YFeO3 (Pnma): theory against experiment

Band gap. Calculations give 1.23 eV with r²SCAN+rVV10. Experiment gives 2.6 eV (n-type) and 2.58 eV (indirect, n-type).

Volume. Calculations give 12.38 Å³/atom with r²SCAN+rVV10. In the lab it is 11.19 Å³/atom (diffraction).

Density. Calculations give 5.17 g/cm³ with r²SCAN+rVV10. Experiment gives 5.667 g/cm³ (perovskite, from unit-cell volume).